According to PW91, the (11-20) face of InGaSb2 (space group P3m1) (8.9 Å film) (remark: doubtful: it includes the strain energy of another functional's geometry) has a surface energy per unit area of 0.30 J m-2. According to DFT (PBEsol), ZnCdGa4O8 (space group F-43m) has a total (electronic + ionic) dielectric constant of 11.6. According to rev-vdW-DF2, a 2D sheet of SnGeSSe (space group Pm) (1 layer) has an average nearest-neighbor distance of 2.557 Å, a vertical height h between the lowest and highest atoms of 2.766 Å, a lattice parameter along the a axis of 3.946 Å and a unit cell dimension b of 4.465 Å. At the SevenNet-l3i5 (machine-learned potential) level, FeCo2Ni (space group P4/mmm) shows a shear modulus (VRH average) of 121.0 GPa, an isotropic Young's modulus in the Voigt–Reuss–Hill (VRH) scheme of 333.8 GPa, a c11 of 668.0 GPa, a c12 of 278.2 GPa, a c13 of 405.7 GPa and a c33 of 665.5 GPa. At the PET-OMAD-S (machine-learned potential) level, the neutral aluminum vacancy (VAl) (site 4 of 4) in Ti2NbAl9 (space group P-1) (24-atom cell, from the pure elements) shows an E_f of 2.20 eV. According to DFT (PBE), Fe2SiP (space group Pmc21) has a D(E) averaged from about 0.2 eV below to about 0.2 eV above EF of 0.674 states/eV per atom. When bulk SiO2 (P42/mnm) is measured, the optical gap is 8.75 eV (single crystal, 290 K, optical absorption threshold). According to PBE0@PBE, the (110) face of SiO2 (space group I-4) (12.5 Å film) has a calculated direct gap Eg,dir of 6.348 eV. At the r2SCAN+D3(BJ) level, SnPbSi4C3Ge3 (space group Cm) (remark: doubtful: it includes the strain energy of another functional's geometry) shows an enthalpy of mixing ΔH_mix from the Cm end members Sn2Si4C3Ge3 and Pb2Si4C3Ge3 of 51.85 meV per atom. At the SCAN level, Y substituting for Ca in CaCuO2 (space group P4/mmm) (1 in 8) shows a D(E) averaged from about 0.4 eV below to about 0.4 eV above EF of 0.167 states/eV per atom. According to vdW-DF-C09, WRuN (space group P4/nmm) (remark: doubtful: it includes the strain energy of another functional's geometry) has a formation energy per atom of -0.32 eV/atom. At the HSE06@PBE level, the (001) face of scheelite ZrGeO4 (10.5 Å film) shows an IP of 8.81 eV. At the PET-OMat-S+D3(BJ) (machine-learned potential) level, a sheet of AsGaSe2Te (space group Cm) (2 layers) shows a cleaving energy of 0.42 J m-2. According to DFT (PBEsol), an aluminum dopant on a lead site (AlPb) (site 1 of 2) in Pb4CdSe5 (space group I4/mmm) (12.5% Al) has a lattice parameter along the a axis of 4.214 Å, a lattice constant c of 29.70 Å, a ⟨dNN⟩ (dopant site, 6-fold coordination) of 2.853 Å and a relative change in volume per atom of -3.568 %. At the r2SCAN+rVV10 level, neutral gold on the magnesium site (AuMg) (next to 3 Au and 9 Mg) in Mg5Au (space group R32) (24-atom cell, Mg-rich) (remark: doubtful: it includes the strain energy of another functional's geometry) shows an E_f of 0.12 eV. At the DFT (PBE) level, the (001) surface of Mn2Ru3 (space group Immm) (6.6 Å film) (remark: not the ground state) shows an average nearest-neighbor distance of 2.540 Å, a slab thickness between the outermost nuclei of 5.084 Å and a shortest interatomic distance of 2.540 Å. At the DFT (PBE) level, the (11-20) surface of K4ZnP2 (space group R-3m) (11.3 Å film) shows a surface energy per unit area of 0.29 J m-2.